Crystal	Symmetry	System	measured	Method	Remark	Calculated direct band gap [eV]
Au3CoC6N6	No. 162	-	-	r2SCAN	doubtful: two programs disagree under PBEsol	3.212
SnBa2OS3	No. 71	-	-	HSEsol	-	1.536
ZnMg3CsNAs2	No. 25	-	-	sX-LDA	-	0.419
brannerite-type zinc metavanadate	-	ε_biax = -3% in the (010) plane	unstrained ZnV2O6 (C2/m): smallest direct gap 2.6 eV (powder, diffuse reflectance)	vdW-DF-C09	-	2.199
SiSb4Te7	No. 164	ε_biax = +1.2% in the (0001) plane	-	HSE06	-	0.463
HfSn2S5Se	Cm	at 0.5 GPa	-	r2SCAN+rVV10	-	1.365
RbInI4O12	C2	-	-	HSE06	-	4.671
ordered Ba0.25Sr0.75O2	No. 69	ε_[001] = -3%, uniaxial	-	RS-DDH	-	5.369